Computed values

compound  space group  case  method  remark  result  lab value
bronze-phase titanium dioxide  -  -0.8% biaxial strain parallel to (001)  DFT-PBE  -  cell parameter a 12.18 angstrom; b 3.729 angstrom; c lattice constant 6.667 angstrom; density ρ 3.661 g/cc; average nearest-neighbor distance 1.856 angstrom; shortest O nearest-neighbour distance 1.774 angstrom  TiO2 (C2/m): a = 12.197, b = 3.754, c = 6.535 Å (on the paper's own axes); unstrained TiO2 (TiO2(B), monoclinic, C2/m): density 3.73 g/cm³
TaPtS₂Se₂  P-3m1  +1% biaxial strain parallel to (0001)  PBE+D3(BJ)  -  cell parameter a 3.546 angstrom; c lattice constant 10.94 angstrom; density ρ 8.336 g/cc; average nearest-neighbor distance 2.499 angstrom; shortest Pt nearest-neighbour distance 2.387 angstrom; distance from platinum to the furthest atom in its first coordination sphere 2.387 angstrom  -
Sc₂InN₃  Immm  shear strain of +6.75% between the [100] and [010] directions  hybrid DFT (HSE06)  -  calculated band-gap energy 2.1 eV  -
MoReS₄  P-6m2  external pressure of 4 GPa  PBE+D3(BJ)  -  volume per atom 16 A^3/atom  -
Mn3AlC  Pm-3m  no spin  WC  -  mean density of states in a window of roughly ±0.4 eV centred on EF 1.581 states/eV per atom  -
Zr₂CN  P4/mmm  -  DFT-PBEsol  -  lowest optical-branch frequency at the BZ center (negative for an imaginary mode) 215.8 1/cm  -
AlGa2As3  P3m1  -  DFT-PBEsol  without LO-TO splitting  highest phonon wavenumber at q = 0 (without LO–TO splitting) 363 1/cm  -
BaCoC₂O₆  C2/m  -  PBE+U  -  net magnetization 0.0 μB per atom  -